Calculated properties

At the r2SCAN meta-GGA level, HfRu2NiSi4 [No. 6] (uniaxial [001] strain of +0.5%) shows a maximum distance from Ru to its first-shell neighbors of 3.071 Å and an average transverse strain of -0.232 %.
At the PW91 level, AlNbO4 [No. 13] shows a calculated min. direct gap of 3.468 eV.
At the PET-MAD-S 1.6 (machine-learned potential) level, TlInAs2 [No. 123] shows an average volume per atom of 25.5 Å³/atom.
According to GGA-PBE, CsCl-type KI has a stiffness matrix element C44 of 2.37 GPa and a VRH Poisson's ratio of 0.314. In experiments on KI (NaCl structure, Fm-3m), the Poisson's ratio is 0.29 (polycrystal, 298 K, Voigt-Reuss-Hill average of single-crystal constants, from single-crystal elastic constants).
At the MACE-MPA-0 (machine-learned potential) level, NbO2 [I41/amd] (-1.5% uniaxial strain along [001]) shows an average volume per atom of 12.7 Å³/atom. In experiments on unstrained NbO2 (I41/a), the volume is 11.72 Å³/atom (diffraction).
According to DFT-LDA, CoIn3 [No. 136] (keeping the RhIn3 lattice) has a calculated E_g of 0.00 eV.
According to GGA-PBE, YTaO4 [No. 115] has a mass per unit volume of 7.952 g cm⁻³, a mean nearest-neighbour distance of 2.105 Å, a unit cell dimension a of 3.589 Å, a c-axis length of 5.412 Å and an average distance from the Y site to its 4 nearest neighbors of 2.181 Å. As measured, YTaO4 (phase not stated) has a density of 7.5 g/cm³ (Nb-activated phosphor).
According to MACE-MPA-0 (machine-learned potential), Ba6SiGeO10 [No. 121] (-0.5% (110) biaxial strain) has an E_strain of 0.368 meV per atom and an average in-plane stress (σ_xx + σ_yy)/2 (tensile > 0) of -0.668 GPa.